Calculated properties

| Compound | Space group | Case | Method | Remark | Highest zone-center phonon [cm⁻¹] | experiment |
|---|---|---|---|---|---|---|
| MgCu2GeTeSe3 | Cm | - | r2SCAN meta-GGA | without LO-TO splitting | 285 | - |
| BaMgAg₂ intermetallic | R-3m, rhombohedral | - | DFT (PBEsol) | without LO-TO splitting | 242 | - |
| Ta₂Sn intermetallic | P6₃/mmc, hexagonal | lattice parameters set to Ta₂Al values | DFT (PBEsol) | without LO-TO splitting | 258 | - |
| SnPbGe4 | Imm2 | - | DFT (PBEsol) | without LO-TO splitting | 268 | - |
| β-lead(IV) oxide | P4₂/mnm, tetragonal | - | SG4 | without LO-TO splitting | 614 | highest zone-centre phonon = 653 cm⁻¹ (Raman) |
| zirconium(IV) sulfide | R-3m, rhombohedral | +1% biaxial strain parallel to (0001), zero out-of-plane strain | PET-OMAD-S+D3(BJ) (machine-learned potential) | without LO-TO splitting | 347 | unstrained ZrS2 (1T trigonal (phase I), P-3m1): highest zone-centre phonon = 332.7 cm⁻¹ (powder, Raman scattering) |
| AgSbO₂ | C2/c, monoclinic | - | MACE-MPA-0 (machine-learned potential) | doubtful: it relaxed to a cell whose proportions differ from the given one's by over 8%; without LO-TO splitting | 589 | - |
| CaScLiS3 | C2/m | - | DFT (PBEsol) | without LO-TO splitting | 444 | - |